## Y2ScPt3Si4 [P-4m2]
r2SCAN results
plasma frequency: 3.76 eV
rms Fermi velocity: 5.41 ×10⁵ m/s
resistivity times mean free path: 19.7 ×10⁻¹⁶ Ω m²
lowest plasma frequency: 1.97 eV
highest plasma frequency: 4.39 eV
resistivity times mean free path along best axis: 14.8 ×10⁻¹⁶ Ω m²

## Mg1 Zn3 Zr1 [Cmcm]
r2SCAN results
plasma frequency: 3.62 eV
rms Fermi velocity: 4.31 ×10⁵ m/s
resistivity times mean free path: 17.4 ×10⁻¹⁶ Ω m²
lowest plasma frequency: 2.30 eV
highest plasma frequency: 4.73 eV
resistivity times mean free path along best axis: 11.2 ×10⁻¹⁶ Ω m²

## B4 Fe2 Mn1 [Immm]
r2SCAN results
plasma frequency: 2.68 eV
rms Fermi velocity: 3.00 ×10⁵ m/s
resistivity times mean free path: 21.9 ×10⁻¹⁶ Ω m²
lowest plasma frequency: 2.01 eV
highest plasma frequency: 3.26 eV
resistivity times mean free path along best axis: 15.7 ×10⁻¹⁶ Ω m²

## Al [Im-3m]
r2SCAN results
plasma frequency: 13.53 eV
rms Fermi velocity: 17.1 ×10⁵ m/s
resistivity times mean free path: 4.67 ×10⁻¹⁶ Ω m²
experiment: Al (Fm-3m): plasma energy = 15 eV, product of resistivity and mean free path = 7.6 10⁻¹⁶ Ω m² (single crystal, by Fuchs' model, residual resistivity against thickness)

## La3 S2 Te1 [P-3m1]
r2SCAN+rVV10 results
plasma frequency: 3.69 eV
rms Fermi velocity: 5.23 ×10⁵ m/s
resistivity times mean free path: 19.9 ×10⁻¹⁶ Ω m²

## Al3 Cu4 Ga1 Y2 [P-4m2]
r2SCAN results
plasma frequency: 5.66 eV
rms Fermi velocity: 6.93 ×10⁵ m/s
resistivity times mean free path: 11.1 ×10⁻¹⁶ Ω m²
lowest plasma frequency: 4.91 eV
highest plasma frequency: 6.00 eV
resistivity times mean free path along best axis: 9.71 ×10⁻¹⁶ Ω m²

## Ba2Rh4InSn3 [P-4m2]
r2SCAN results
plasma frequency: 3.45 eV
rms Fermi velocity: 4.53 ×10⁵ m/s
resistivity times mean free path: 19.7 ×10⁻¹⁶ Ω m²
lowest plasma frequency: 2.72 eV
highest plasma frequency: 3.76 eV
resistivity times mean free path along best axis: 16.0 ×10⁻¹⁶ Ω m²

## Nb1 V4 W5 [P4/mmm]
r2SCAN results
plasma frequency: 6.90 eV
rms Fermi velocity: 5.79 ×10⁵ m/s
resistivity times mean free path: 6.90 ×10⁻¹⁶ Ω m²
lowest plasma frequency: 5.79 eV
highest plasma frequency: 7.40 eV
resistivity times mean free path along best axis: 5.94 ×10⁻¹⁶ Ω m²

## Au1 Ba1 Sc1 [P4/nmm]
r2SCAN results
plasma frequency: 2.01 eV
rms Fermi velocity: 1.97 ×10⁵ m/s
resistivity times mean free path: 26.4 ×10⁻¹⁶ Ω m²
lowest plasma frequency: 1.70 eV
highest plasma frequency: 2.15 eV
resistivity times mean free path along best axis: 23.5 ×10⁻¹⁶ Ω m²

## Ca2Ga3Sn [Cm]
r2SCAN results
plasma frequency: 3.60 eV
rms Fermi velocity: 5.57 ×10⁵ m/s
resistivity times mean free path: 22.3 ×10⁻¹⁶ Ω m²
lowest plasma frequency: 3.11 eV
highest plasma frequency: 4.18 eV
resistivity times mean free path along best axis: 17.9 ×10⁻¹⁶ Ω m²

## Ca6 N1 O1 Si2 [Fm-3m]
r2SCAN results
plasma frequency: 2.76 eV
rms Fermi velocity: 3.52 ×10⁵ m/s
resistivity times mean free path: 26.2 ×10⁻¹⁶ Ω m²

## La3 Pt4 Y1 [P-1]
r2SCAN results
plasma frequency: 3.75 eV
rms Fermi velocity: 4.33 ×10⁵ m/s
resistivity times mean free path: 16.4 ×10⁻¹⁶ Ω m²
lowest plasma frequency: 3.29 eV
highest plasma frequency: 4.19 eV
resistivity times mean free path along best axis: 13.3 ×10⁻¹⁶ Ω m²